Computed values

[PBE+D3] Ga₄PAs₂Sb in P1: V/N = 24 Å3/atom
[r²SCAN] Re3Ir in I4/mmm, +2% biaxial strain in the (001) plane: V/N = 15 Å3/atom
[GGA-PBEsol] BaSi in Cmcm: V/N = 30 Å3/atom; vs experimental value: volume 30.97 Å³/atom (diffraction)
[rev-vdW-DF2] PHF2 in P212121: V/N = 13 Å3/atom
[PET-OMAD-S+D3(BJ) (machine-learned potential)] Sc₃InN₄ in R-3m, uniaxial strain ε = -1.5% along [0001]: V/N = 11 Å3/atom
[PW91] AuTlGe in P6₃mc: V/N = 24 Å3/atom
[r²SCAN] HfGeO₄ in I4₁/a, at 5 GPa: V/N = 10 Å3/atom; vs experimental value: HfGeO4 (I41/a) at ambient pressure: volume 10.34 Å³/atom (diffraction)
[MACE-MPA-0+D3(BJ) (machine-learned potential)] wurtzite ZnTe in P6₃mc, -0.5% (0001) biaxial strain: V/N = 29 Å3/atom; vs experimental value: unstrained ZnTe (P63mc): volume 27.59 Å³/atom (diffraction)
[DFT-LDA] Sb₄S₃Te₃ in Immm, at 4 GPa: V/N = 24 Å3/atom
[GGA-PBEsol] CoPt2Cu2 in R3m, +1.5% uniaxial strain along [11-20]: V/N = 13 Å3/atom
[GGA-PBE] Co3Ag3Sn2 in R3m: V/N = 17 Å3/atom
[CHGNet 0.3.0 (machine-learned potential)] TaBi₂VO₁₀ in Amm2: V/N = 18 Å3/atom
[PET-OMAD-S (machine-learned potential)] V2AlC MAX phase in P63/mmc, -2% biaxial strain in the (0001) plane: V/N = 11 Å3/atom
[rSCAN] InN: V/N = 16 Å3/atom; vs experimental value: volume 15.39 Å³/atom (diffraction)
[SevenNet-l3i5 (machine-learned potential)] rock-salt CrN in Fm-3m (remark: not the ground state): V/N = 9 Å3/atom; vs experimental value: volume 8.92 Å³/atom (diffraction)
[r²SCAN+D3(BJ)] delta3-MoN: V/N = 10 Å3/atom; vs experimental value: volume 10.01 Å³/atom (diffraction)